Calculated properties

Mn₂LaGe₂ [I4/mmm] was studied in r2SCAN, where its magnetization M equals 0.00 Bohr magnetons per atom. As measured, Mn2LaGe2 (I4/mmm) has a net moment of 0.624 μB/atom (roughly, the net moment of a noncollinear order, at 10 K, by SQUID magnetometry, on a single crystal).
Within r2SCAN, PtNi₂Y₆ [Immm] is found to have a magnetization M of 0.00 Bohr magnetons per atom.
Within r²SCAN+rVV10, zirconium trisulphide [P2₁/m] is found to have a magnetization M of 0.00 Bohr magnetons per atom.
Within r2SCAN, Ir₁₆Hf₁₅YbLa₈ [P4̄m2] is found to have a magnetization M of 0.00 Bohr magnetons per atom.
Within r²SCANh, α-quartz germanium(IV) oxide is found to have a magnetization M of 0.00 Bohr magnetons per atom.
Within vdW-DF-cx, palladium monosulfide [R3̄m] is found to have a magnetization M of 0.00 Bohr magnetons per atom.
BiSn₄Sr₃ [I4/mcm] was studied in r²SCAN+rVV10, where its magnetization M equals 0.00 Bohr magnetons per atom.
Ni₂BaP₂ [I4/mmm] was studied in r2SCAN, where its magnetization M equals 0.00 Bohr magnetons per atom.